When Be<sub>3</sub>HgS<sub>2</sub>Te<sub>2</sub> in No. 160 is calculated with DFT-PBE, the density is 5.272 g/cm3, the average nearest-neighbor distance is 2.326 Å, the cell parameter a is 3.924 Å, the cell length c is 38.76 Å and the mean Hg-site bond distance (CN = 4) is 2.543 Å.
When Al<sub>2</sub>O<sub>8</sub>TaV in No. 8 (in the unit cell of Al<sub>2</sub>TaNbO<sub>8</sub>) is calculated with DFT-PBEsol, the average nearest-neighbor distance is 1.821 Å and the mean V-site bond distance (CN = 6) is 1.966 Å.
We ran DFT-PBEsol on GaN<sub>7</sub>Sc<sub>6</sub> in No. 71 and found that its cell parameter a is 3.142 Å, its cell parameter along the b axis is 4.466 Å, its cell length c is 21.89 Å, its density is 4.730 g/cm3, its average nearest-neighbor distance is 2.208 Å and its minimum first-shell coordination distance d<sub>min</sub> of Ga is 2.173 Å.
When CsKGe2Br6 in Pm (-1% uniaxial strain along [100]) is calculated with DFT-PBEsol (remark: doubtful), the harmonic average of the effective mass of holes over crystal directions is 1.925 mₑ.
We ran DFT-PBEsol on Ba<sub>3</sub>O<sub>9</sub>Ti<sub>2</sub>Zr in No. 123 (sheared by +1.5% between the [100] and [001] axes) and found that its m<sub>e</sub>* is 0.63 mₑ.
When B2 CoGa in No. 221 (under uniaxial strain of +1.6% in the [111] direction) is calculated with DFT-PBE, the volume is 12.1 Å3/atom. Experiment gives unstrained CoGa (Pm-3m) a volume of 11.92 Å³/atom (diffraction).
When CoGe<sub>2</sub> in No. 64 ((001)-plane biaxial strain: -0.5%) is calculated with PET-MAD-S 1.6 (machine-learned potential), the energy relative to the unstrained structure is 0.572 meV/atom and the half-trace of the in-plane stress tensor (compression negative) is -1.267 GPa.
When fluorite O<sub>2</sub>Th ((001)-plane biaxial strain: +2%) is calculated with DFT (LDA), the harmonic average of the effective mass of holes over crystal directions is 1.265 mₑ.
When Na<sub>2</sub>Sb<sub>2</sub>Se<sub>3</sub>Te in No. 6 ((001)-plane biaxial strain: -1%) is calculated with PBE+D3(BJ), the energy relative to the unstrained structure is 1.285 meV/atom and the half-trace of the in-plane stress tensor (compression negative) is -0.753 GPa.
When ordered W<sub>0.5</sub>Mo<sub>0.5</sub>S<sub>2</sub> in No. 187 (under uniaxial strain of +1.5% in the [0001] direction) is calculated with GFN1-xTB (tight binding) (remark: doubtful: it relaxed to a cell whose proportions differ from the given one's by over 8%), the energy relative to the unstrained structure is 0.924 meV/atom and the uniaxial stress (+ tensile, − compressive) is 1.085 GPa.
When MnFePt2Ni4 in C2/m is calculated with DFT-PBE, the net spin moment is 1.22 μB per atom.
When MoReS<sub>2</sub>Te<sub>2</sub> in No. 44 ((001)-plane biaxial strain: +1.2%) is calculated with WC, the DOS within ~0.4 eV of E<sub>F</sub> is 0.439 states/eV per atom.
When Hf<sub>2</sub>S<sub>10</sub>V<sub>2</sub>Zr in No. 160 is calculated with DFT-PBE (remark: doubtful: the average over energy may be far from the value at the Fermi level itself, and can even change the other way), the DOS within ~0.4 eV of E<sub>F</sub> is 0.362 states/eV per atom.
When BaHfZn2 in P4/mmm (+2% uniaxial strain along [110], other dimensions held) is calculated with DFT (LDA), the DOS within ~0.2 eV of E<sub>F</sub> is 0.671 states/eV per atom and the mean carrier speed at the Fermi energy is 3.920 10⁵ m/s.
When WMo3S3Se5 in P3m1 (+3% biaxial strain in the (0001) plane) is calculated with HSE06@PBE, the computed E<sub>g</sub> (direct) is 1.365 eV.
We ran SevenNet-0 (machine-learned potential) on ordered CuS<sub>0.5</sub>Se<sub>0.5</sub> in No. 156 ((0001)-plane biaxial strain: -2.25%) and found that its volume is 18.0 Å3/atom.